First-principles data

lithium magnesium orthosilicate (space group No. 121) by DD-r²SCANH -> E$_g$^dir − E$_g$ (DD-r2SCANH) 0.41 eV
BiLiO$_2$ (space group No. 45) by DFT (r2SCAN) -> energy relative to the most stable decomposition products -21 meV/atom
Ba3Fe2O6 (space group I4/mmm) by hybrid DFT (HSE06) -> electronic band gap at the HSE06 level 3.02 eV
Cs3FeO3 (space group P-62m) by DFT (r2SCAN) -> enthalpy of formation -1.42 eV atom⁻¹
AgFe$_2$LiO$_4$ (space group No. 164) by r²SCAN+U -> calculated bandgap energy 1.80 eV
B$_{10}$Mn$_3$ (space group No. 12) by DFT-PBEsol -> crystallographic density D$_x$ 4.83 g/cm3, Fermi-level density of states 0.25 per eV per atom
FMoO$_2$ (space group No. 63) by r²SCAN+rVV10 -> crystallographic density D$_x$ 4.86 g/cm3, energy relative to the most stable decomposition products 109 meV/atom, E$_{coh}$ 5.41 eV atom⁻¹
CaO$_4$V$_2$ (space group No. 11) by DFT (r2SCAN) -> max. atomic moment 1.41 μ_B, saturation magnetisation μ_0M_s 0.00 T, FM stabilisation energy against the most favourable competing order -73 meV per magnetic atom [lab value: CaO4V2 (monoclinic distorted CaFe2O4-type, P21/c): ordered moment 0.97 μB (single crystal, for V, 6 K, single-crystal neutron diffraction)]
CaZn2 (space group Imma) by DFT (r2SCAN) -> average volume per atom 20.6 Å^3/atom
Li8Sb2O8(O2) (space group P-1) by DFT (r2SCAN) -> crystallographic density D$_x$ 4.02 g/cm3, energy relative to the most stable decomposition products 64 meV/atom, E$_{coh}$ 4.17 eV atom⁻¹
Mo3SeS3 (space group R-3) by DFT (r2SCAN) -> magnetization M 0.00 Bohr magnetons per atom
Bi2WO6 (space group Pca21) by HSE06+D3 -> magnetization M 0.00 Bohr magnetons per atom
TiFeSi (space group P-62m) by DFT-PBE -> bulk elastic modulus 172 GPa
CaS$_4$Th$_2$ (space group No. 122) by DFT (r2SCAN) -> crystallographic density D$_x$ 6.74 g/cm3, E$_{coh}$ 5.84 eV atom⁻¹, Fermi-level density of states 0.747 per eV per atom
Cs3Ba2SbBr4 (space group R-3m) by DFT (r2SCAN) -> crystallographic density D$_x$ 4.00 g/cm3, energy relative to the most stable decomposition products 11 meV/atom, E$_{coh}$ 3.33 eV atom⁻¹
UMoB4 (space group Pbam) by DFT (r2SCAN) -> crystallographic density D$_x$ 9.87 g/cm3, Fermi-level density of states 0.47 per eV per atom
cubic intermetallic VTc2Ga (space group No. 225) by DFT (r2SCAN) -> crystallographic density D$_x$ 9.53 g/cm3, E$_{coh}$ 5.32 eV atom⁻¹, Fermi-level density of states 0.86 per eV per atom
As$_2$CrO$_7$ (space group No. 2) by r²SCAN+U -> calculated bandgap energy 0.66 eV
AgF$_5$Fe$_2$O (space group No. 51) by r²SCAN+U -> average volume per atom 12.8 Å^3/atom
Mg$_2$N$_2$Sr (space group No. 164) by DFT-PBE -> enthalpy of formation -0.68 eV atom⁻¹
tungsten disulfide (space group No. 157) by DFT-PBE -> calculated bandgap energy 0.82 eV [lab value: WS2 (P63/mmc): band gap 1.4 eV (bulk, indirect)]
F$_5$MnW (space group No. 8) by r²SCAN+U -> max. atomic moment 4.13 μ_B, saturation magnetisation μ_0M_s 0.00 T, FM stabilisation energy against the most favourable competing order -15.3 meV per magnetic atom
GdH$_8$Nb (space group No. 15) by DFT (r2SCAN) -> average volume per atom 8.6 Å^3/atom
Al$_3$Ni$_2$Zr (space group No. 191) by DFT-PBE -> average volume per atom 14.9 Å^3/atom
GeH$_6$MgO$_6$ (space group No. 1) by r²SCAN+U+rVV10 -> magnetization M 0.00 Bohr magnetons per atom
Cl$_6$FeNiRb$_2$ (space group No. 123) by r²SCAN+U+rVV10 -> enthalpy of formation -1.60 eV atom⁻¹
V2RuOs (space group Fm-3m), no spin by DFT (r2SCAN) -> enthalpy of formation -0.30 eV atom⁻¹
Na2NiIrO4 (space group P2/m) by r²SCAN+U -> crystallographic density D$_x$ 7.00 g/cm3, energy relative to the most stable decomposition products -12 meV/atom
Ba$_3$P$_4$ (space group No. 43) by r²SCAN+rVV10 -> crystallographic density D$_x$ 4.26 g/cm3, energy relative to the most stable decomposition products -36 meV/atom, E$_{coh}$ 4.17 eV atom⁻¹
Br$_6$InNa$_3$ (space group No. 163) by r²SCAN+rVV10 -> magnetization M 0.00 Bohr magnetons per atom
Dy$_2$S$_2$Se (space group No. 71) by r²SCAN+rVV10 (remark: 4f moments left out) -> magnetization M 0.00 Bohr magnetons per atom
FeO$_6$Sb$_2$ (space group No. 136) by r²SCAN+U (remark: the magnetic order is undecided) -> magnetization M 0.00 Bohr magnetons per atom